Calculated properties

According to r²SCAN, Co11Ge5Tc4 (R-3m, rhombohedral) has a modulus of rigidity of 80 GPa and a Young modulus of 213 GPa. At the r²SCAN+DMFT at 600 K level, Ruddlesden-Popper Ba2O4Ru shows a magnetic-ion contribution to the states at the poorer edge of that gap of 0.00 %. According to HSE, Ba3CaO9Ru2 (P6_3/mmc, hexagonal) has a calculated minimum vertical gap between the valence and conduction bands of 2.74 eV. According to r²SCAN, the (1 0 1) face of beta-iron disilicide (spin polarisation off) has a surface energy of 1.95 J m-2. According to r²SCAN+rVV10, zinc telluride (F-43m, cubic) has a net magnetic moment μ of 0.00 Bohr magnetons per atom. According to r²SCAN, Ba2CdTe3 (Pnma, orthorhombic) has a density ρ of 5.56 g/cc, an energy above the convex hull of competing phases of 9 meV/atom and a cohesive energy (E_coh) of 3.59 eV/atom. At the r²SCAN level, the (110) surface of Ti3MoRh (I4mm) shows a surface energy of 2.16 J m-2. At the r²SCAN+DMFT at 600 K, paramagnetic level, Mn3N (P6_322, hexagonal) shows a largest single-axis instantaneous local moment from dynamical mean-field theory of 3.32 μB, a largest long-lived local moment of the paramagnet along a single axis from dynamical mean-field theory of 2.97 μB and a paramagnetic DMFT band gap of 0.0 eV. At the r²SCAN level, ErCu4Hg (F-43m) shows a volume per atom of 14.9 Å^3/atom. At the r²SCAN+DMFT at 600 K with a fixed double counting, paramagnetic level, CoGa3GeY (I4/mmm, tetragonal) (double counting: fixed, bands: r2scan, kelvin: 600) shows a paramagnetic DMFT band gap of 0.0 eV, a DMFT local moment m_loc on long timescales of 0.47 μB and an instantaneous local moment (DFT+DMFT) of 1.396 μB. At the r²SCAN level, MnP-type PdSn shows an incompressibility of 108 GPa. At the r²SCAN level, the (01-12) face of ordered W0.875Mo0.125 (R-3m, rhombohedral) shows a surface energy of 3.46 J m-2. According to r²SCAN+rVV10, ordered Mg0.5Cd0.5Se (P-4m2, tetragonal) has a formation energy from the elements of -1.09 eV/atom. At the r²SCAN level, Bi2FeGaO6 (R3, rhombohedral) shows a net magnetic moment μ of 0.00 Bohr magnetons per atom. At the r²SCAN+U level, LaCuO3 (R-3c) shows a formation energy from the elements of -2.27 eV/atom. According to HSE, CrCuO6Te (P4_2nm, tetragonal) has a calculated minimum vertical gap between the valence and conduction bands of 0.95 eV. According to r²SCAN, MnZnGe (F-43m) has a volume per atom of 17.1 Å^3/atom. At the r²SCAN level, the (1 1 -1) face of GaLaNi (P2_1/c, monoclinic) (spin polarisation off) shows a surface energy of 1.19 J m-2. According to diffusion Monte Carlo on cohesion (with LDA's fixed nodes), lithium beryllium silicate (C222_1, orthorhombic) has a DMC atomization energy per atom of 5.68 eV/atom. At the r²SCAN level, the (1 1 0) face of C1b MnNiSb shows a workfunction of 4.54 eV. At the r²SCAN level, fluorite-type scandium(II) hydride shows a net magnetic moment μ of 0.00 Bohr magnetons per atom. According to r²SCAN, AlCr3Mg2S8 (R-3m, rhombohedral) has a highest magnetic moment on any atom of 2.79 μB, a magnetic polarization J of 0.00 T and an energy of the lowest non-ferromagnetic order relative to the ferromagnetic state of -5 meV per magnetic atom. According to r²SCAN+rVV10, Al4C4Si (P6_3mc, hexagonal) has an incompressibility of 181 GPa. As measured, Al4C4Si (P63mc) has a bulk modulus of 182 GPa (powder, 295 K, energy-dispersive synchrotron X-ray diffraction to 6 GPa). At the r²SCAN level, ZnZr2 (I4/mmm, tetragonal) shows an incompressibility of 104 GPa. According to r²SCAN, B2 BeCo has a formation energy from the elements of -0.17 eV/atom. According to r²SCAN+U+rVV10, Ba8CuMo3O24Y4 (I4/mmm, tetragonal) has a formation energy from the elements of -3.00 eV/atom. At the r²SCAN+U level, orthorhombic perovskite GaO3Y (spin polarisation off) shows a calculated minimum vertical gap between the valence and conduction bands of 4.80 eV. At the r²SCAN+rVV10 level, potassium tin trichloride (Pm-3m, cubic) shows a formation energy from the elements of -1.56 eV/atom. At the r²SCAN+rVV10 level, AlGaMgS4 (I-4, tetragonal) shows a modulus of rigidity of 24 GPa and a Young modulus of 62 GPa. According to r²SCAN+rVV10, Cd3Ga2Se6 (R3) has a formation energy from the elements of -0.68 eV/atom. According to r²SCAN+U, 2H-barium nickel trioxide has a modulus of rigidity of 30 GPa and a Young modulus of 81 GPa. According to r²SCAN+rVV10, CdMnTe2 (R3m, rhombohedral) has a modulus of rigidity of 13 GPa and a Young modulus of 35 GPa.